We ran PBE+U on Cr2Mn2O7 (chromium manganese oxide) (#43) and found that its mean atomic volume is 12.6 A^3/atom. When NaLiC2 (Imm2) is calculated with SevenNet-l3i5 (machine-learned potential), the mean atomic volume is 15.5 A^3/atom. We ran GGA-PBEsol on MnFePtNi5 (P4/mmm) (-2% biaxial strain in the (100) plane) and found that its mean atomic volume is 11.2 A^3/atom. When baddeleyite (ZrO2) (-2% isotropic strain within the (001) plane) is calculated with GGA-PBEsol, the mean atomic volume is 11.4 A^3/atom. Experiment gives unstrained ZrO2 (P21/c) a volume of 11.70 Å³/atom (diffraction). When RuO2 (I41/amd) is calculated with r²SCAN+rVV10, the mean atomic volume is 11.9 A^3/atom. In experiments on RuO2 (P42/mnm), the volume is 10.45 Å³/atom (diffraction). When TiSnS3Se (#156) is calculated with PBE+D3(BJ), the mean atomic volume is 21.2 A^3/atom. We ran PET-OMAD-S (machine-learned potential) on Ba2Ru2N3F3 (#42) (ε_[100] = +0.8%, uniaxial) and found that its mean atomic volume is 18.7 A^3/atom. We ran optB86b-vdW on TiTaC2 (titanium tantalum carbide) (#123) and found that its mean atomic volume is 10.6 A^3/atom.